Computed values

When AlN (P63mc) at ambient pressure is measured, the band gap is 6.1 eV (direct). HSE06+D3(BJ) gives wurtzite AlN in P63mc (at 3 GPa) a calculated minimum direct energy gap of 5.675 eV.
r2SCAN predicts that L10 PdAg has a bulk resistivity at room temperature of 2.1 μΩ·cm.
As measured, ScAg (Pm-3m) has a volume of 19.86 Å³/atom (diffraction). PBEsol predicts that B2 ScAg in Pm-3m has an atomic volume of 19.4 A^3/atom.
Experimentally, unstrained Pt2Si (I4/mmm) has a volume of 15.49 Å³/atom (diffraction). LDA gives α-Pt2Si (biaxially strained by +0.5% in the (001) plane) an atomic volume of 15.2 A^3/atom.
PBEsol predicts that AlBNP in No. 156 (uniaxially strained by -0.5% along [11-20]) has a cell length a of 3.153 angstrom, a lattice parameter c of 5.307 angstrom, a density of 3.017 g/cc, a mean nearest-neighbour distance of 1.764 angstrom, a shortest center-to-vertex distance in the B coordination polyhedron of 1.593 angstrom and a largest B–ligand distance in the first coordination shell of 1.593 angstrom.
As measured, K2PdC2 (P-3m1) has an optical gap of 2.55 eV (at the absorption edge's inflection point, at an unstated temperature, by diffuse reflectance, on a powder). HSE06@PBE predicts that K2PdC2 in No. 164 (uniaxially strained by +0.5% along [0001]) has a calculated band gap of 2.35 eV.
LDA predicts that RbLuSe2 in No. 166 (remark: doubtful: it includes the strain energy of another functional's geometry) has a ΔHf of -1.71 eV/atom.
PBEsol gives AlB3N4 in No. 215 a B0 of 316 GPa.
PBEsol gives Mg3Bi2 in P-3m1 (on the lattice of Mg3Sb2) a mean nearest-neighbour distance of 2.899 angstrom and a mean bond length between the Bi site and its 7 nearest neighbours of 2.957 angstrom.
r2SCAN gives AlB2-type ZrB2 in P6/mmm an electronic DOS in a window of about ±0.2 eV centered on the Fermi energy of 0.100 states/eV per atom, an orientationally averaged unscreened plasma frequency of 4.466 eV, an unscreened plasma energy in the basal plane of 4.527 eV, a Drude ħω_p (c-axis component) of 4.340 eV, a directionally averaged resistivity–mean free path product of 23.80 10⁻¹⁶ Ω m² and a ρλ perpendicular to the c-axis of 23.07 10⁻¹⁶ Ω m².
HSE06 gives CsLaS2 in R-3m a calculated minimum direct energy gap of 3.468 eV.
r2SCAN gives MoTaNbC3 in No. 107 a ΔHf of -0.45 eV/atom.